Simulation summary

[GGA-PBE] Al5Sr in P6/mmm, no. 191: E_form = -0.1 eV per atom
[r²SCAN+rVV10] InPb2S2I in P3m1, no. 156: E_form = -0.6 eV per atom
[r²SCAN+D4] HgO2 in Pbca: E_form = 0.0 eV per atom
[r²SCAN] LiCa4Sb2N in I-4m2: E_form = -1.2 eV per atom
[r²SCAN] Pt3Zn2O8 in R-3m, no. 166: E_form = -0.9 eV per atom
[r²SCAN] SnPbBa in P3m1, no. 156: E_form = -0.7 eV per atom
[LDA] LiThCuP2 in Pnma: E_form = -0.9 eV per atom
[r²SCAN] AgCs in Pm-3m, no. 221: E_form = 0.1 eV per atom
[r²SCAN] CdLi2F4 in Cmmm, no. 65: E_form = -2.8 eV per atom
[r²SCAN+rVV10] CdPbCl4 in I4_1/a, no. 88: E_form = -1.4 eV per atom
[r²SCAN] PtIrLi2 in P-6m2, no. 187: E_form = -0.4 eV per atom
[r²SCAN+rVV10] K4S3Cl2 in Pmc2_1, no. 26: E_form = -1.5 eV per atom
[r²SCAN+D4] Hf2GeN2I4 in Pm, no. 6: E_form = -1.2 eV per atom
[r²SCAN] Cu2TlLi2Te3 in P-4m2, no. 115, NM calculation: E_form = -0.5 eV per atom
[r²SCAN] YC4 in Cmcm, no. 63: E_form = -0.2 eV per atom
[HSE06+D3] TiOBr in Pmmn: E_form = -2.4 eV per atom
[r²SCAN] lithium borofluoride in P2_1/m, no. 11: E_form = -3.1 eV per atom; vs lab value: LiBF4 (P3121): formation enthalpy = -1839 kJ/mol, or -3.176 eV/atom (298 K, reaction calorimetry)
[r²SCAN] ZrNi2Sb in P6_3/mmc, no. 194: E_form = -0.6 eV per atom
[GGA-PBEsol] AlLiCs2As2 in Ibam, no. 72: E_form = -0.6 eV per atom
[r²SCAN] Na5Ca2AlP4O16 in Cc, no. 9: E_form = -2.7 eV per atom
[r²SCAN] MgZnSbN3 in Cm: E_form = -0.2 eV per atom
[r²SCAN] ThCr2Si2-type Rh2BaAs2: E_form = -0.9 eV per atom
[optB86b-vdW] Ge2As2Se5 in P-3m1: E_form = -0.2 eV per atom
[GGA-PBEsol] PdRhSi in P-62m, no. 189: E_form = -0.7 eV per atom